Q: What does r²SCAN give for FrRu2P2 (P4/nmm)?
A: The elongation of the crystal's equilibrium form is 1, the ECS flatness is 2.07, the dominant facet family's share of the equilibrium crystal shape (ECS) area is 51 %, the Wulff-averaged surface energy is 0.46 J/m2, the formation energy ΔE_f for a 5 nm crystallite is -0.253 eV per atom and the Wulff crystal sphericity is 0.83.

Task: estimate the PBEsol result for La4IrCu2Si3HCl (R3m).
Answer: heat of formation -0.93 eV per atom

Task: estimate the r²SCAN result for MnAl6 (Cmcm).
Answer: E_form of the lowest-energy stoichiometric antisite pair 1.29 eV

Task: estimate the r²SCAN result for CaCu3Al2 (P6/mmm).
Answer: heat of formation -0.30 eV per atom

Task: estimate the r²SCAN result for Mg35Se (Cm).
Answer: heat of formation -0.02 eV per atom

Task: estimate the r²SCAN result for Sc7Pd39Sn8SiB (Imm2).
Answer: mean atomic volume 17.0 Å3/atom

Q: What does r²SCAN give for Ba2Cu4AlSi (P-3m1)?
A: The magnetic moment per atom is 0.00 μ_B/atom.

Q: What does r²SCAN give for MgSc6Hf(AsO4)8(310) (I-42m)?
A: The surface energy is 0.94 J/m2.

Task: estimate the r²SCAN+rVV10 result for Ta3MoS8 (Cm) (remark: the magnetic order is undecided).
Answer: max. atomic moment 0.22 Bohr magnetons, magnetization 0.05 T, spin polarization ratio at the Fermi energy (absolute value) 38 % and magnetic energy difference ΔE = E_other − E_FM (lowest-energy other order) 1 meV per magnetic atom

Q: What does r²SCAN+rVV10 give for Y3AgSiSe7 (P6_3)?
A: The crystallographic density D_x is 5.69 g/cc, the energy above the lowest-energy combination of other phases is -2 meV atom⁻¹ and the cohesive energy of the solid is 4.85 eV per atom.

Q: What does r²SCAN+rVV10 give for MgRhSb(100) (Pnma)?
A: The surface energy is 1.03 J/m2.

Q: What does r²SCAN give for O at infinite dilution in Tb4Zr2N5 (C2/m)?
A: The solution energy of O on the N site is -6.21 eV, the E_sol(O_N) at the solubility limit is 0.71 eV and the change in supercell volume on replacing one nitrogen atom with oxygen is -1.0 Å3.

Q: What does r²SCAN give for La3AgSnS7 (P6_3)?
A: The mean atomic volume is 24.0 Å3/atom.

Q: What does r²SCAN give for the (110) surface of Ag5Fe4Ga3Se12 (I-4) (slab: large)?
A: The ΔE_ads(CO) at the r²SCAN level is -0.76 eV.

Task: estimate the r²SCAN+D4 result for Ta3Se2 (I4/mmm).
Answer: crystallographic density D_x 11.84 g/cc, energy above the lowest-energy combination of other phases 38 meV atom⁻¹ and total DOS at the Fermi energy 0.35 per eV per atom

Q: What does r²SCAN give for Sr3V2O8 (R-3m)?
A: The bulk modulus B is 91 GPa.

Task: estimate the r²SCAN+rVV10 result for In31NbSe32 (R3m).
Answer: bulk modulus B 31 GPa

Q: What does r²SCAN give for NiRh3 (I4/mmm)?
A: The max. atomic moment is 0.95 Bohr magnetons, the magnetization is 0.39 T, the spin polarization ratio at the Fermi energy (absolute value) is 33 % and the magnetic energy difference ΔE = E_other − E_FM (lowest-energy other order) is 66 meV per magnetic atom.

Task: estimate the r²SCAN result for In3Al5O12 (Ia-3d).
Answer: heat of formation -2.71 eV per atom

Q: What does r²SCAN+U give for Bi24Cu7FeO48 (C2)?
A: The magnetic moment per atom is 0.06 μ_B/atom.

Q: What does r²SCAN+U give for Ba2Sr2Ni8V7MoO32 (C2)?
A: The mean atomic volume is 12.1 Å3/atom.

Q: What does r²SCAN+rVV10 give for Ba3VSe5 (I4/mcm)?
A: The magnetic moment per atom is 0.00 μ_B/atom.

Q: What does r²SCAN+rVV10 give for RbGaGe4Se10 (P-1)?
A: The crystallographic density D_x is 4.19 g/cc, the energy above the lowest-energy combination of other phases is 31 meV atom⁻¹ and the cohesive energy of the solid is 3.44 eV per atom.

Q: What does r²SCAN give for Nb3Pt3Au2(101) (P4_2/n)?
A: The surface energy is 1.87 J/m2.

Q: What does r²SCAN give for Mn12Al14Pb3 (P4/mmm)?
A: The crystallographic density D_x is 5.88 g/cc, the energy above the lowest-energy combination of other phases is 44 meV atom⁻¹, the cohesive energy of the solid is 3.60 eV per atom and the total DOS at the Fermi energy is 0.45 per eV per atom.

Q: What does r²SCAN give for Ti8Nb3SbO26 (P2/m)?
A: The G is 69 GPa and the tensile modulus is 184 GPa.

Q: What does r²SCAN give for Li2Mg3Ge2Se8 (P2_1/m)?
A: The heat of formation is -0.98 eV per atom.

Task: estimate the r²SCAN result for V2W4O17 (C2/m).
Answer: mean atomic volume 13.8 Å3/atom

Q: What does band alignment in G0W0 (on r²SCAN's bands) give for SiC3(102) (I-42d) (remark: a learned potential puts a cut that couldn't be used 0.67 J/m² lower)?
A: The IP (G0W0, most stable surface) is 6.90 eV and the G0W0 electron affinity is 4.22 eV.

Q: What does r²SCAN give for La2W3O12 (C2/c)?
A: The bulk modulus B is 62 GPa.
As measured, it has a bulk modulus of 63.4 GPa (powder, diamond-anvil-cell XRD to 6 GPa).

Q: What does r²SCAN give for BaYCuSe3 (Cmcm)?
A: The mean atomic volume is 25.9 Å3/atom.

Task: estimate the r²SCAN+rVV10 result for Sc4SbAs3 (Pm-3m).
Answer: G 56 GPa and tensile modulus 138 GPa